Computed values

formula; space group; theory; computed direct band gap [eV]; experiment
Ca₅(HAsO₄)₂(AsO₄)₂·4H₂O; C2/c; HSE; 6.05; -
Ba₃Lu₄O₉; R32; HSE; 4.70; Ba3Lu4O9 (R3): band gap = 5.64 eV (powder, diffuse reflectance)